Simulation summary

tetragonal WO3 (space group P4/ncc, #130) by DFT-PBEsol (remark: doubtful: it includes the strain energy of another functional's geometry) => total-energy difference E − E_P4/nmm -1.06 meV per atom
PbMoCSn (space group Pmm2, #25) by DFT-PBE => ΔEf 0.78 eV per atom
B2AsSb (space group P-4m2, #115), (001) in-plane biaxial strain of +1% by DFT-PBE => total energy per atom referenced to zero strain 2.147 meV per atom, average of the two in-plane principal stresses (tension taken as positive) 2.324 GPa
HgMnBa2S4 (space group P4/mmm, #123), alternating spin-up and spin-down (001) planes by HSE03 => magnetic moment per atom 0.00 μB/atom
orthorhombic perovskite NbRbO3, -2.4% strain applied along the [001] axis by PBE0 => computed Eg (direct) 4.840 eV
NbVLi2O6 (space group R-3, #148) by DFT-PBEsol => C33 291.9 GPa, C44 106.6 GPa, Hill-averaged Poisson ratio 0.218, longitudinal wave speed cL in a polycrystal 8.161 km s⁻¹, transverse elastic wave velocity in the polycrystal 4.900 km s⁻¹, elastic Debye temperature θD 754.1 K
ordered Ta0.75Nb0.25C (space group Cmmm, #65), -1% strain applied along the [010] axis by rev-vdW-DF2 => cell volume per atom 11.0 Å3/atom
Mo3WSe2Te6 (space group P3m1, #156), (0001) in-plane biaxial strain of +1.2% by r2SCAN+rVV10 => computed Eg (direct) 0.275 eV
InAlN2 (space group P3m1), -1.5% biaxial strain in the (0001) plane by HSE06@PBE => computed Eg 2.10 eV; vs experiment: Al0.5In0.5N (alloy, wurtzite, P63mc): optical gap = 2.56 eV (film, sputtered on sapphire, degenerate n-type 10^20-10^21 cm-3, Burstein-Moss shifted)
WZ InP, -0.8% strain applied along the [1-100] axis by Vashishta (force field) => total energy per atom referenced to zero strain 0.418 meV per atom, uniaxial stress (tension positive) -0.644 GPa
CsCl-type AlFe, +1% strain applied along the [001] axis by DFT-PBEsol => cell volume per atom 11.6 Å3/atom; vs experiment: unstrained AlFe (Pm-3m): volume = 12.32 Å³/atom (diffraction)
Al3P2As (space group Imm2, #44) by DFT-PBEsol => longitudinal wave speed cL in a polycrystal 7.019 km s⁻¹, transverse elastic wave velocity in the polycrystal 3.918 km s⁻¹, elastic Debye temperature θD 469.1 K